- Sn4As3I in Pm-3m, cubic: r2SCAN+rVV10 mass per unit volume 6.46 g/cm^3, E_compound − E_competing phases 230 meV atom⁻¹, atomization energy per atom 3.00 eV atom⁻¹, density of states at the Fermi level 0.48 per eV per atom
- NaBrCl4 in P4/mbm, tetragonal: DFT (r2SCAN) atomic volume 27 Å^3/atom
- PCl9Te in P4/n, tetragonal: r2SCAN+D4 atomic volume 29 Å^3/atom [experimental value: PCl9Te (Ima2): volume = 28.65 Å³/atom (diffraction)]
- BiBF6 in Cm, monoclinic: a learned potential, which relaxed it where DFT didn't MLIP-relaxed volume 14.42 Å^3/atom, formation energy (MLIP relaxation, no DFT) -2.687 eV atom⁻¹, energy above the convex hull after relaxation with a machine-learned potential alone 32 meV atom⁻¹
- AcTeBr in P4/nmm, tetragonal: DFT (r2SCAN) orientationally averaged coefficient of linear thermal expansion α_L at 300 K from fully quasiharmonic r²SCAN calculations 16.8 10⁻⁶/K, proportion of the positive part of the thermal expansion coefficient α at 300 K cancelled by phonons with Grüneisen parameter γ < 0, from the r2SCAN functional 0.0 %
- AlSi2O8P in P1, triclinic: hybrid DFT (HSE06) theoretical lowest direct bandgap 7.16 eV
- TcReZr in Imma, orthorhombic: DFT (r2SCAN) atomic volume 17 Å^3/atom
- tetragonal Cu3YBa2O6: r2SCAN+rVV10 mass per unit volume 6.22 g/cm^3, E_compound − E_competing phases -16 meV atom⁻¹, atomization energy per atom 5.38 eV atom⁻¹ [experimental value: density = 6.19 g/cm³ (tetragonal oxygen-defect perovskite, single crystal, X-ray density from cell, single-crystal X-ray diffraction)]
- HfZnN2 in P3m1, trigonal: DFT (r2SCAN) conduction-band effective mass 1.04 m_e
- W3MoSe4S4 in P-6m2: r2SCAN+D4 (remark: or more) maximum directional electron effective mass 50 m_e
- Zr2ThB6 in P6/mmm, hexagonal: DFT (r2SCAN) mass per unit volume 7.82 g/cm^3, E_compound − E_competing phases 24 meV atom⁻¹, atomization energy per atom 6.90 eV atom⁻¹, density of states at the Fermi level 0.10 per eV per atom
- Rh3Tc in P6_3/mmc, hexagonal: DFT (PBEsol) net magnetic moment μ 0.0 μB/atom
- Zn2Y2Li in P4/mbm, tetragonal: DFT (r2SCAN) mass per unit volume 4.51 g/cm^3, E_compound − E_competing phases 71 meV atom⁻¹, atomization energy per atom 2.79 eV atom⁻¹, density of states at the Fermi level 0.83 per eV per atom
- NaRbSeO3 in P-3m1, trigonal: r2SCAN+rVV10 mass per unit volume 4.00 g/cm^3, E_compound − E_competing phases -5 meV atom⁻¹, atomization energy per atom 3.82 eV atom⁻¹
- sodium metaborate in R-3c, rhombohedral: DFT (r2SCAN) frequency of the highest optical mode at q = 0 neglecting LO–TO splitting 1582 cm^-1, Raman shift of the most intense line above 50 cm⁻¹ 627 cm^-1, Raman efficiency of the most intense line above 50 cm⁻¹ 25.3 10⁻⁹ per cm and steradian, combined scattering efficiency of all Raman peaks above 50 cm⁻¹ (longitudinal optical phonons omitted) 69.3 10⁻⁹ per cm and steradian, integrated intensity of the strongest Raman peak relative to the total above 50 cm⁻¹ (LO modes excluded) 37 %
- chalcopyrite zinc tin diarsenide: r2SCAN+rVV10, averaged at 300 K ⟨m_h*⟩ 0.36 m_e [experimental value: hole mass = 0.35 m_e]
- InZrSc2 in P4/mmm, tetragonal, compare: mixture: RPBE V_0 (RPBE) 23.46 Å^3/atom, formation energy computed using the RPBE functional -0.225 eV atom⁻¹, maximum local magnetic moment (RPBE) 0.00 μ_B
- stillwellite-type LBGO in P3_1, trigonal: DFT (r2SCAN) atomic volume 12 Å^3/atom [experimental value: volume = 12.23 Å³/atom (diffraction)]
- Ba2NaO in I4/mcm, tetragonal: PET-MAD, harmonic, on a structure that the potential relaxed and DFT didn't lowest zone-center optical phonon frequency (MLIP, imaginary shown as negative) 45 cm^-1, ω_max(Γ) (MLIP, no LO-TO splitting) 395 cm^-1, lowest cell-doubling zone-boundary phonon frequency (MLIP, imaginary modes shown as negative) 24 cm^-1, imaginary soft-mode frequency from an ML potential (most negative value, 0 if none) 0 cm^-1, upper limit of the phonon spectrum predicted by an ML potential 396 cm^-1, MLIP-predicted mean phonon wavenumber 136 cm^-1
- PdBa2H6 in C2/m, monoclinic: r2SCAN+rVV10 net magnetic moment μ 0.0 μB/atom
- B2 muriate of potash: r2SCAN+rVV10 ΔH_f -2.3 eV atom⁻¹ [experimental value: KCl (Fm-3m): formation enthalpy = -436.5 kJ/mol (298 K)]
- tantalum(V) oxide in Cmmm, orthorhombic: r2SCAN+rVV10 lowest optic-mode frequency ω_opt,min -30 cm^-1, highest Γ-point phonon frequency including LO–TO splitting 1016 cm^-1
- Ga2Ir3La in P6/mmm, hexagonal: DFT (PBEsol) Allen–Dynes logarithmic average frequency 7.2 meV, λ_L (clean limit) 57 nm, superconducting coherence length in the clean limit 25 nm, relative spread of the superconducting gap Δ_k across the Fermi surface 96 %, electron–phonon coupling constant times mean square phonon energy 136 meV², J_d (clean limit) 123 MA/cm²
- Cs2WO4 in Pnma: G0W0 with the Bethe-Salpeter equation (from r2SCAN) theoretical E_g^opt (G0W0+BSE) 5.76 eV, energy of the lowest-lying direct excitonic state at the G₀W₀+BSE level 5.76 eV, theoretical exciton binding energy E_b accounted for in the optical band gap 1.84 eV